Computed values

Task: estimate the r²SCAN result for CrGeTe3 (R-3) (remark: the magnetic order is undecided).
Answer: largest atom-resolved magnetic moment 3.22 Bohr magnetons, saturation magnetic polarisation J_s 0.23 T and energy change from FM to the most stable non-FM ordering 1 meV per magnetic atom
Experiment gives it an ordered moment of 3 μB (layered van der Waals crystal, ferromagnetic, single crystal, for Cr, 10 K, magnetization) and a saturation moment per atom of 0.6 μB (layered van der Waals honeycomb, single crystal, 2 K, isothermal magnetization).

Q: What does r2SCAN+rVV10 give for rhombohedral Sn₆HfTe₈ (R-3, No. 148)?
A: The bulk modulus K is 19 GPa.

Q: What does r²SCAN give for hexagonal Sc₅Ge₃ (P6₃/mcm, No. 193)?
A: The α_V/3 at 300 K (r2SCAN, full QHA) is 11.1 10⁻⁶/K, the absolute ratio of negative- to positive-Grüneisen mode contributions to thermal expansion at 300 K, calculated with r²SCAN is 0.00 %, the min. directional CLTE (r2SCAN, 300 K) is 9.0 10⁻⁶/K and the r2SCAN linear thermal expansion coefficient (LTEC) along the direction of maximum expansion at 300 K is 13.8 10⁻⁶/K.

Task: estimate the r²SCAN result for orthorhombic NbHoB₄ (Pbam, No. 55) (remark: 4f moments left out).
Answer: magnetization M 0.00 μ_B/atom

Task: estimate the r²SCAN result for monoclinic Ru₂Mo (C2/m, No. 12).
Answer: formation energy per atom 0.01 eV atom⁻¹

Task: estimate the r²SCAN result for PbCu2O2 (C2/c).
Answer: magnetization M 0.00 μ_B/atom

Task: estimate the r2SCAN+rVV10 result for tetragonal pentaniobium trisilicide (I4/mcm, No. 140).
Answer: elastic shear modulus 137 GPa and Young's modulus of elasticity 338 GPa
As measured, it has a Young's modulus of 330 GPa.

Q: What does DD-RSH-CAM, as a correction to r2SCAN+rVV10 give for the (001) facet of orthorhombic dicalcium germanate (Imma, No. 74) (remark: about 1.3 eV less on a face of like energy)?
A: The ionisation energy (DD-RSH-CAM) is 8.14 eV and the depth of the DD-RSH-CAM conduction band minimum below the vacuum level is 1.36 eV.

Q: What does r2SCAN+rVV10 give for the (110) facet of A15 IrTi₃ (Pm-3n, No. 223)?
A: The E_vac − E_F is 3.42 eV.

Task: estimate the r²SCAN result for the (100) surface of TiVCu2 (P4/nmm).
Answer: specific surface energy 2.20 J m-2

Q: What does HSE06 with spin-orbit coupling where it matters, at 300 K give for monoclinic cadmium tetraphosphide (P2₁/c, No. 14)?
A: The hole density-of-states effective mass (HSE06) is 0.31 m_0.

Task: estimate the r2SCAN+rVV10 result for hexagonal TaSnS₂ (P6₃/mmc, No. 194).
Answer: volume per atom 20.7 Å^3/atom
Experiment gives it a volume of 20.49 Å³/atom (diffraction).

Task: estimate the GGA-PBEsol result for cubic La₄Si₃ (I-43d, No. 220).
Answer: density 5.54 g/cm^3, decomposition energy (negative if stable) 50 meV atom⁻¹ and electronic DOS g(E_F) 0.11 per eV per atom

Task: estimate the RPBE result for the (110) surface of Mg2MnGa3 (Cmcm).
Answer: RPBE-calculated nitrogen adsorption energy ΔE_N* 0.02 eV

Q: What does optB86b-vdW give for Na2Pb3S4 (C2/m)?
A: The density is 5.34 g/cm^3 and the decomposition energy (negative if stable) is 45 meV atom⁻¹.

Task: estimate the r²SCAN result for a neutral V_O center in tetragonal Chinese purple (I4/mmm, No. 139) (oxygen chemical potential at its upper limit).
Answer: ΔE_f 4.83 eV